Calculated properties

Q: What does GGA-PBEsol give for W4C3 (space group R3m)?
A: The volume is 11 Å³/atom.

Task: estimate the GGA-PBEsol result for CsAgSnCl6 (cesium silver tin chloride) (space group P312).
Answer: volume 33 Å³/atom

Q: What does GGA-PBEsol give for Zn2TeSe (space group Cm) (+0.8% biaxial strain in the (001) plane)?
A: The volume is 30 Å³/atom.

Measurements on unstrained TiN (Fm-3m) find a volume of 9.51 Å³/atom (diffraction).
Q: What does GFN1-xTB (tight binding) give for rocksalt titanium nitride (space group Fm-3m) ((111) plane strained biaxially by +2%)?
A: The volume is 9 Å³/atom.

Task: estimate the BEEF-vdW result for ordered Zn0.25Hg0.75Se (space group P-43m).
Answer: volume 30 Å³/atom

Task: estimate the GGA-PBEsol result for Li4IrCu (space group I422).
Answer: volume 15 Å³/atom

Q: What does SCAN+rVV10 give for HfGe (hafnium germanide) (space group Pnma)?
A: The volume is 18 Å³/atom.

Q: What does r²SCAN give for LuInW2O8 (lutetium indium tungsten oxide) (space group P-3m1)?
A: The volume is 19 Å³/atom.

Q: What does HSE give for MgPb2SnSe4 (magnesium lead tin selenide) (space group P2/m)?
A: The volume is 27 Å³/atom.

Task: estimate the PET-OMat-S (machine-learned potential) result for rocksalt magnesium selenide (uniaxial strain ε = +2.4% along [001]).
Answer: volume 21 Å³/atom

Q: What does GGA-PBEsol give for Sc2TiAuC (space group P4/mmm) (at 4 GPa)?
A: The volume is 16 Å³/atom.

Task: estimate the HSE result for Nb2Rh4ZnHg intermetallic (space group Cmmm).
Answer: volume 15 Å³/atom